Computed values

With GGA-PBEsol, we obtain for 15R-ZnS [R3m] a V/N of 19.2 Å^3/atom. Experimentally, ZnS (R3m) has a volume of 19.85 Å³/atom (15-layer polytype, diffraction). With r²SCAN, we obtain for Fe2Sc3Mg [P4/mmm, tetragonal] a D_calc of 4.209 g/cm3, a ⟨d_NN⟩ of 2.734 angstrom and a mean bond length at the Fe site for 8-fold coordination of 2.684 angstrom.